intermetallic Nb₈Tl in #69, constrained to the Nb₈Al lattice
functional: SevenNet-l3i5 (machine-learned potential)
lowest optical phonon at the zone centre (negative if imaginary): 63.46 cm⁻¹

A15 BiNb₃
functional: SCAN+rVV10
density of states within about 0.2 eV of the Fermi level: 0.354 states/eV per atom

Ag₃NaCl₃Br in #123
functional: PET-MAD-S 1.6 (machine-learned potential)
transverse speed of sound in a polycrystal: 1.440 km/s
elastic Debye temperature: 171.6 K

Si₃Se₄ in #55
functional: vdW-DF3-opt1
remark: doubtful: it relaxed to a cell whose proportions differ from the given one's by over 8%
volume: 21 Å³/atom

fluorite-type cobalt disilicide, -3% strain along [111], no Poisson relaxation
functional: DFT-HSE06
density of states within about 0.2 eV of the Fermi level: 0.256 states/eV per atom
mean Fermi velocity: 9.742 10⁵ m/s
energy relative to the unstrained cell: 12.59 meV/atom
uniaxial stress, positive in tension: -11.26 GPa

intermetallic FePtNi₁₀ in #12
functional: MACE-MPA-0 (machine-learned potential)
transverse speed of sound in a polycrystal: 3.035 km/s
elastic Debye temperature: 448.1 K

ordered Sc₀.₇₅Al₀.₂₅N in #12
functional: WC
computed band gap: 0.2 eV

CaMg2H6 in P4/mmm, +2.4% biaxial strain in the (110) plane, other dimensions held
functional: DFT-PBEsol
remark: without LO-TO splitting
top optical phonon: 1576 cm-1

ordered Si₁.₅Ge₁.₅N₄ in #166
functional: DFT-r2SCAN
remark: without LO-TO splitting
top optical phonon: 906 cm-1

Ca₂PI in #164
functional: DFT-r2SCAN
mean electron mass: 0.64 m_e

Pt2CoIn in P4/mmm, on the lattice of Pt2AuIn
functional: PBEsol+DMFT
largest lasting moment of a d shell in the paramagnet: 1.912 μB
largest instantaneous moment of a d shell: 2.001 μB

intermetallic HfMoPt₄ in #47
functional: rev-vdW-DF2
density of states within about 0.2 eV of the Fermi level: 0.573 states/eV per atom

WMoOF₈ in #8
functional: rVV10
remark: doubtful: two programs disagree under rVV10
largest spin moment on one atom: 0.904 μB

MgBeZn2O4 in I-42m
functional: DFT-PBEsol
volume: 10 Å³/atom

HfPt2O6 in P-31m
functional: r2SCANh
computed smallest direct gap: 2.978 eV

L12 trinickel aluminide, +3.6% isotropic strain within the (110) plane
functional: DFT (LDA)
remark: doubtful: the smearing may have much effect on the result
spin polarisation near the Fermi level: -19.57 %
largest spin moment on one atom: 0.135 μB
expt.: unstrained Ni3Al (cubic Cu3Au type (L1_2), Pm-3m): ordered moment 0.075 μB (for Ni, magnetisation)

intermetallic ScRuNiAl in #216
functional: DFT-PBEsol
bulk modulus: 165 GPa

intermetallic SrPtZn₂Ga in #44
functional: DFT-PBEsol
remark: without LO-TO splitting
top optical phonon: 190 cm-1

titanium tin oxide TiSnO₄ in #109
functional: DFT-HSE06
volume: 11 Å³/atom

YAl₂ (yttrium dialuminide) in #191
functional: r2SCAN-L
mean Fermi velocity: 6.174 10⁵ m/s

indium aluminum antimonide In₂Al₅Sb₇ in #160
functional: MGGAC
mean electron mass: 0.34 m_e

intermetallic LiTiPdAl in #216
functional: PET-OMAD-S (machine-learned potential)
volume: 14 Å³/atom

tantalum titanium carbide Ta₂Ti₄C₃ in #156
functional: DFT-r2SCAN
energy of formation: -0.7 eV/atom

indium gallium aluminum nitride InGa₄AlN₆ in #156
functional: GFN1-xTB (tight binding)
bulk modulus: 94 GPa

Sr₂LiO₆I in #148
functional: r2SCAN+D4
remark: doubtful
hole mass (harmonic mean over directions): 1.940 m_e

intermetallic Mo₃Au₂ in #139
functional: DFT-r2SCAN
energy of formation: 0.2 eV/atom

YSc3C2Te2 in P3m1
functional: DFT-PBEsol
volume: 19 Å³/atom

HfB in P21/m
functional: DFT-HSE06
volume: 13 Å³/atom

ScAl2BN4 in Pm
functional: DFT-r2SCAN
remark: doubtful: the cell and its end members may not have kept one structure
energy of mixing from ScAl3N4 and ScB3N4 in the Pm structure: 166.5 meV/atom

HgSe (mercuric selenide) in #154
functional: DFT-HSE06
remark: doubtful: two programs disagree under PBEsol
computed band gap: 2.1 eV
expt.: HgSe (F-43m): band gap 0.0 eV (zero-gap material)

ZrSi₄C₅ in #156
functional: SevenNet-0 (machine-learned potential)
elastic constant C44: 37.57 GPa
Poisson's ratio (Hill average): 0.337
longitudinal speed of sound in a polycrystal: 8.881 km/s
transverse speed of sound in a polycrystal: 4.404 km/s
elastic Debye temperature: 650.7 K

NiLaBN in #129
functional: DFT-HSE06
remark: doubtful: it includes the strain energy of another functional's geometry
energy of formation: -1.0 eV/atom